* GeSiO4 [Cmmm], +2% biaxial strain in the (100) plane, other dimensions held: GW (G0W0 from PBE) calculated Eg (direct) 4.755 eV
* ordered W0.75Mo0.25O3 [Pmmm, #47]: rSCAN calculated Eg (direct) 0.645 eV
* PbZrBr6 [P312, #149]: HSE06 calculated Eg (direct) 3.595 eV
* WCrO6 [Cmm2, #35], +1.8% shear deformation between [010] and [001]: PBE calculated Eg (direct) 0.883 eV
* TiZr2S4Se2 [P-3m1, #164]: HSEsol (remark: doubtful: the step to a band edge, which was taken from another method's bands, may not hold here) calculated Eg (direct) 0.661 eV
* SrCaO2 [P-6m2], +2% uniaxial strain along [1-100], other dimensions held: WC calculated Eg (direct) 3.142 eV
* cubic Na2WO4, under uniaxial strain of -4.5% in the [111] direction, other dimensions fixed: PBEsol calculated Eg (direct) 5.093 eV
* HfPtSi [F-43m, #216], under uniaxial strain of +3% in the [001] direction, other dimensions fixed: GW (G0W0 from PBE) calculated Eg (direct) 2.048 eV
* 3C-SiC [F-43m]: GFN1-xTB (tight binding) calculated Eg (direct) 3.830 eV; vs measured: smallest direct gap 6.0 eV (cubic, 300 K)
* SnGe2Si3N8 [Pm], +2.4% biaxial strain in the (001) plane: PBE calculated Eg (direct) 2.507 eV
* ordered In0.5Ga1.5O3 [Cm, #8], biaxially strained by -1% in the (010) plane: PBEsol calculated Eg (direct) 1.930 eV; vs measured: In0.5Ga1.5O3 (alloy, monoclinic beta-Ga2O3 type (dominant), C2/m): band gap 4.55 eV (film)
* Sr2ZrTiO6 [P4/mmm, #123], pressure: 10 GPa: PBE0 calculated Eg (direct) 4.799 eV
* SnGeO2 [Cmc21], at 4.5 GPa: optB88-vdW calculated Eg (direct) 1.702 eV
* GeSi2O6 [C2], +2.4% biaxial strain in the (001) plane, other dimensions held: PW91 calculated Eg (direct) 4.952 eV
* ordered Mg0.5Zn0.5O [P-4m2, #115]: optB88-vdW calculated Eg (direct) 2.056 eV; vs measured: Mg0.5Zn0.5O (alloy, P63mc): band gap 4.5 eV (film)
* Bi2WO6 [Aea2], -0.8% uniaxial strain along [001]: HSE06@PBE calculated Eg (direct) 3.309 eV